First-principles data

In₂CoNiSb₂ (R3m), -1% biaxial strain in the (10-10) plane
functional: r2SCAN+rVV10
volume: 19.2 Å³ per atom

Ti₃Ta₂NbCu₃Ru₃ (Cmm2)
functional: r2SCAN
volume: 14.8 Å³ per atom

BaCu₂AsP (I4mm)
functional: r2SCAN
volume: 20.1 Å³ per atom

Au2Ag2SnSb (R3m)
functional: SG4
volume: 21.9 Å³ per atom

Hg₂Zn₄S₃Te₃ (P3m1)
functional: PET-OMAD-S (machine-learned potential)
volume: 25.5 Å³ per atom

manganese selenide (MnSe) (Cmc2₁)
functional: PBEsol+U
volume: 25.7 Å³ per atom
expt.: MnSe (P63mc): volume 24.70 Å³/atom (diffraction)

Sr2Sc2Si2O (I4/mmm)
functional: PBEsol
volume: 21.8 Å³ per atom

orthorhombic zinc silicon nitride (Pna2₁), +1% biaxial strain in the (001) plane
functional: r2SCAN
volume: 10.4 Å³ per atom

InSeS (P21/c)
functional: r2SCAN
volume: 26.6 Å³ per atom

Ti₂RhN (R-3m)
functional: r2SCAN
volume: 12.3 Å³ per atom

LaAuAs (P3m1)
functional: SevenNet-0 (machine-learned potential)
remark: doubtful
volume: 24.2 Å³ per atom

La₂Ni (I4/mcm)
functional: HSEsol
volume: 26.0 Å³ per atom

TiTaMoAl (Pmmm)
functional: r2SCAN
volume: 16.2 Å³ per atom

AlGa3N4 (Pmm2)
functional: GFN1-xTB (tight binding)
volume: 12.8 Å³ per atom

BeZn₄Se₅ (R3m)
functional: PET-OMAD-S (machine-learned potential)
volume: 21.3 Å³ per atom

Ba₂Sr₂O₃ (Cmm2)
functional: vdW-DF-C09
volume: 27.8 Å³ per atom

Hg₃SeTe₂ (Pmm2)
functional: rev-vdW-DF2
volume: 34.8 Å³ per atom

CsNaZn₂P₂ (P4mm)
functional: r2SCAN+D3(BJ)
volume: 23.6 Å³ per atom

In₂AlAsSb₂ (P3m1), -1% biaxial strain in the (0001) plane
functional: r2SCAN
volume: 30.5 Å³ per atom

niobium diphosphide (NbP₂) (C2/m), +1.2% uniaxial strain along [010]
functional: PBEsol
volume: 15.7 Å³ per atom

calcium oxide (CaO) (P6₃/mmc)
functional: r2SCAN
volume: 13.9 Å³ per atom
expt.: CaO (Fm-3m): volume 13.97 Å³/atom (293 K, diffraction)

In₂Al₅Sb₇ (I-4m2)
functional: r2SCAN
volume: 31.0 Å³ per atom

Ni₂SnSb (P-6m2)
functional: PBEsol
volume: 16.7 Å³ per atom

Zn₂CdSe₃ (Cmc2₁)
functional: WC
volume: 24.6 Å³ per atom